Simulation summary

crystal	symmetry	system	theory	calculated band-gap energy [eV]	observed
Au1 S1 Sb1 Se1	Amm2	at a pressure of 1 GPa	PW91	0.0	-
SiGe	R3m	-0.5% biaxial strain in the (0001) plane	GGA-PBEsol	0.4	Si0.5Ge0.5 (alloy, amorphous): optical gap = 1.45 eV (film, hydrogenated a-Si,Ge:H, about 50 at.% Ge, glow discharge, Tauc plot)
MgZn3O4	P3m1	-1% biaxial strain in the (0001) plane	HSE06@PBE	2.9	MgZn3O4 (alloy, P63mc): band gap = 3.83 eV (film, optical absorption)
C8 Si7 Zr1	P3m1	-	GFN1-xTB (tight binding)	0.7	-
ordered GaSe0.75S0.25	P3m1	-	PBE0@PBE	2.4	-
alpha2-Ti3Ga	-	strained +1.5% in shear between [11-20] and [0001]	GGA-PBE	0.0	-
ordered In0.5Ga0.5P	Pmn21	-	GW (G0W0@PBE)	1.4	In0.5Ga0.5P (phase not stated): band gap = 1.83 eV (p-type layer in tandem cell)
hexagonal HgO	-	ε_[1-100] = +0.75%, uniaxial	HSE06@PBE	2.2	unstrained HgO (montroydite, Pnma): band gap = 1.9 eV
Na3SbAs2Cl2	Fmm2	at 1.5 GPa	WC	0.0	-
Co7 Mo3 Ti3	R3m	biaxially strained by +1.5% in the (11-20) plane	GGA-PBEsol	0.0	-
MgZn5O6	P-4m2	-0.75% uniaxial strain along [100]	PBE0@PBE	3.4	-
CuAl7	C2/m	-2.4% biaxial strain in the (001) plane	GGA-PBEsol	0.0	-